Simulation summary

With DFT-PBE, we obtain for the strontium hafnium tin oxide Sr₂HfSnO₆ (space group P4/mmm, #123) (remark: doubtful) a harmonic average of the effective mass of holes over crystal directions of 1.354 mₑ. Calculations on the Ag-Al compound AgAl (space group R3̄m, #166) (started as R-3m) with DFT (LDA) (remark: doubtful: it includes the strain energy of another functional's geometry) yield a ΔE relative to Cmmm of -47.35 meV atom⁻¹. With PBE+D3, we obtain for In₄Se₃S (space group P3̄m1, #164) (P-3m1 order with 17% unlike pairs) (remark: doubtful: it includes the strain energy of another functional's geometry) an energy per atom referenced to the P3m1 atomic arrangement of 0.064 meV atom⁻¹. Calculations on Al₂In₃P₄Sb (space group P1, #1) (on the lattice of In3Al2As4Sb) with DFT-r2SCAN yield a lowest zone-center optical phonon frequency (negative if imaginary) of 61.02 cm^-1. Calculations on the cesium silver scandium chloride Cs₂AgScCl₆ (space group Fm3̄m, #225) with DFT-r2SCAN (remark: without LO-TO splitting) yield a highest Γ-point phonon frequency of 296 cm^-1. With DFT-PBE, we obtain for Ni₂GeSi (space group Pmn2₁, #31) (-1.2% uniaxial strain along [100]) an atomic volume of 13 A^3/atom. Calculations on the scandium indium nitride Sc₅InN₆ (space group Cmmm, #65) (+1.5% biaxial strain in the (100) plane, other dimensions held) with DFT-PBE yield a calculated bandgap of 0.4 eV. Calculations on the gallium yttrium nitride GaY₅N₆ (space group P6̄m2, #187) with PET-OMat-S (machine-learned potential) yield a G_Hill of 46.91 GPa, a Young's modulus (Voigt–Reuss–Hill average) of 125.3 GPa and a Poisson's ratio (Hill) of 0.335. In the lab, PbS0.5Se0.5 (alloy, Fm-3m) at ambient pressure shows a band gap of 0.33 eV (300 K). Calculations on Pb2SSe (space group R-3m) (at 0.5 GPa) with DFT-PBEsol (remark: doubtful: the gap is so narrow that the bands may be crossed or inverted) yield a calculated bandgap of 0.1 eV. Calculations on rock-salt InTe with DFT-PBEsol yield a mean density of states in a window of roughly ±0.2 eV centred on EF of 0.452 states/eV per atom. With LAK, we obtain for the Mn-Ni-Ag-Ga compound MnNiAgGa (space group P4mm, #99) a mean density of states in a window of roughly ±0.2 eV centred on EF of 0.512 states/eV per atom, a mean Fermi speed of 4.442 10⁵ m/s, a spin polarisation near the Fermi level of -31.33 % and a maximum atom-resolved spin moment of 3.849 Bohr magnetons. Calculations on the lithium cadmium chloride Li₆CdCl₈ (space group Fm3̄m, #225) with DFT-r2SCAN yield a calculated minimum direct band gap of 4.970 eV. Calculations on In2AlGaP3As (space group Pmm2) (at 2 GPa) with DFT-PBE yield an a of 4.050 Å, a lattice parameter b of 8.078 Å, a unit-cell parameter c of 5.746 Å, a density ρ of 4.365 g/cm³, a mean NN distance of 2.436 Å and a minimum distance from In to its nearest neighbors of 2.531 Å. With SevenNet-0 (machine-learned potential), we obtain for the tin cadmium fluoride SnCdF₄ (space group R3̄m, #166) (remark: without LO-TO splitting) a highest Γ-point phonon frequency of 291 cm^-1. With DFT (LDA), we obtain for Cd₅S₄Te (space group R3̄m, #166) a ΔHf of -0.5 eV atom⁻¹. With DFT-PBEsol, we obtain for MoZrSe₂Te₂ (space group Cm, #8) (+1% uniaxial strain along [001]) a mean density of states in a window of roughly ±0.2 eV centred on EF of 0.555 states/eV per atom. With DFT-PBE, we obtain for LaZrNO2 (space group Pmma) an electron band mass of 0.55 mₑ. With DFT-PBE, we obtain for a 2D sheet of PbCr₂GeI₂ a ΔHf of 0.1 eV atom⁻¹. With DFT-PBEsol, we obtain for the chromium niobium oxide CrNbO₄ (space group Cmmm, #65) a ΔHf of -2.4 eV atom⁻¹. Calculations on the gallium aluminum indium oxide Ga₂AlInO₆ (space group R3, #146) (-3% biaxial strain in the (0001) plane) with HSE06@PBE yield a calculated minimum direct band gap of 4.420 eV. Calculations on Ga₃InP₃As (space group P3m1, #156) with DFT-PBE yield a ΔHf of -0.3 eV atom⁻¹. With HSE06@PBE, we obtain for the aluminum indium gallium oxide Al₂InGaO₆ (space group R3, #146) (at 4 GPa) a calculated minimum direct band gap of 5.259 eV. Calculations on a 2D sheet of tungsten molybdenum selenide WMoSe₄ (+2.25% uniaxial strain in its plane, at right angles to a shortest lattice vector) with DFT-PBE yield an in-plane strain perpendicular to the loading direction of -0.431 %. With vdW-DF-C09, we obtain for AgO₄I (space group I4̄2m, #121) (+1% biaxial strain in the (001) plane, other dimensions held) an elastic strain energy of 1.175 meV atom⁻¹ and a mean in-plane stress σ∥ (positive = tensile) of 1.193 GPa.